Computed values

DFT-r2SCAN run on Na4AuI2Cl (space group P2/m) (remark: without LO-TO splitting) finished: highest phonon wavenumber at q = 0 (without LO–TO splitting) = 195 1/cm
DFT-PBEsol run on TaRh2Al3 (space group P4mm) (remark: without LO-TO splitting) finished: highest phonon wavenumber at q = 0 (without LO–TO splitting) = 387 1/cm
DFT-r2SCAN run on Hf5ZrO6 (space group P-6), under +1.5% shear between [1-100] and [0001] (remark: without LO-TO splitting) finished: highest phonon wavenumber at q = 0 (without LO–TO splitting) = 552 1/cm
MACE-MPA-0 (machine-learned potential) run on TiVW2 (space group Cmmm) (remark: without LO-TO splitting) finished: highest phonon wavenumber at q = 0 (without LO–TO splitting) = 254 1/cm
DFT (LDA) run on germanium disulphide (GeS2) (space group P21/c) (remark: without LO-TO splitting) finished: highest phonon wavenumber at q = 0 (without LO–TO splitting) = 424 1/cm
optB88-vdW run on PdAl2 (space group Fm-3m), biaxially strained by +1.2% in the (001) plane (remark: without LO-TO splitting) finished: highest phonon wavenumber at q = 0 (without LO–TO splitting) = 276 1/cm
DFT-PBEsol run on CdGeAsSb (space group Cc) (remark: without LO-TO splitting) finished: highest phonon wavenumber at q = 0 (without LO–TO splitting) = 251 1/cm
r²SCAN+D3(BJ) run on Sn3VS7Te (space group P3m1), using the Sn3ZrS7Te cell parameters (remark: without LO-TO splitting) finished: highest phonon wavenumber at q = 0 (without LO–TO splitting) = 354 1/cm
DFT-PBEsol run on In5N2P2As (space group R3m), +2.4% biaxial strain in the (0001) plane (remark: without LO-TO splitting) finished: highest phonon wavenumber at q = 0 (without LO–TO splitting) = 504 1/cm
DFT-PBEsol run on TaW2MoSi8 (space group Cmmm) (remark: without LO-TO splitting) finished: highest phonon wavenumber at q = 0 (without LO–TO splitting) = 429 1/cm
DFT-r2SCAN run on CsNaMoCl6 (space group P312) (remark: without LO-TO splitting) finished: highest phonon wavenumber at q = 0 (without LO–TO splitting) = 325 1/cm
PET-OMat-S (machine-learned potential) run on Ta2FeCoCu4 (space group Cmmm) (remark: without LO-TO splitting) finished: highest phonon wavenumber at q = 0 (without LO–TO splitting) = 252 1/cm
optB88-vdW run on CH3Cl (space group Cmc21), at a pressure of 1.5 GPa (remark: without LO-TO splitting) finished: highest phonon wavenumber at q = 0 (without LO–TO splitting) = 3072 1/cm
PET-MAD-S 1.6 (machine-learned potential) run on Ta2SiGe3 (space group P3m1) (remark: doubtful: it relaxed to a cell whose proportions differ from the given one's by over 8%; without LO-TO splitting) finished: highest phonon wavenumber at q = 0 (without LO–TO splitting) = 350 1/cm
PET-OMat-S (machine-learned potential) run on BaLaAuGa (space group F-43m) (remark: without LO-TO splitting) finished: highest phonon wavenumber at q = 0 (without LO–TO splitting) = 112 1/cm
SOGGA11 run on RuRhCdSn (space group F-43m) (remark: without LO-TO splitting) finished: highest phonon wavenumber at q = 0 (without LO–TO splitting) = 177 1/cm
r²SCAN+D3(BJ) run on 1T-palladium diselenide, at a pressure of 1 GPa (remark: without LO-TO splitting) finished: highest phonon wavenumber at q = 0 (without LO–TO splitting) = 233 1/cm; vs expt.: PdSe2 (orthorhombic puckered pentagonal layered, Pbca) at ambient pressure: highest zone-centre phonon 271.5 cm⁻¹ (300 K, Raman)
DFT-PBEsol run on strontium hafnium oxide (SrHfO3) (space group R-3) (remark: without LO-TO splitting) finished: highest phonon wavenumber at q = 0 (without LO–TO splitting) = 654 1/cm
PET-OMat-S (machine-learned potential) run on Ba2HfS2Se2 (space group I4/mmm), biaxially strained by -1.2% in the (001) plane (remark: without LO-TO splitting) finished: highest phonon wavenumber at q = 0 (without LO–TO splitting) = 351 1/cm
DFT-PBEsol run on HfPtAuCu (space group I-4m2) (remark: without LO-TO splitting) finished: highest phonon wavenumber at q = 0 (without LO–TO splitting) = 161 1/cm
DFT-PBEsol run on Pt2Ni2GeSi (space group P4mm) (remark: without LO-TO splitting) finished: highest phonon wavenumber at q = 0 (without LO–TO splitting) = 434 1/cm
r²SCAN+D3(BJ)-ATM run on Mg3ZnO4 (space group Pm) (remark: without LO-TO splitting) finished: highest phonon wavenumber at q = 0 (without LO–TO splitting) = 572 1/cm
PET-OMAD-S+D3(BJ) (machine-learned potential) run on CaZnAsCl (space group R-3m) (remark: without LO-TO splitting) finished: highest phonon wavenumber at q = 0 (without LO–TO splitting) = 281 1/cm
PET-MAD-S 1.6 (machine-learned potential) run on LaPtSn (space group P-6m2), -1.2% biaxial strain in the (11-20) plane (remark: without LO-TO splitting) finished: highest phonon wavenumber at q = 0 (without LO–TO splitting) = 177 1/cm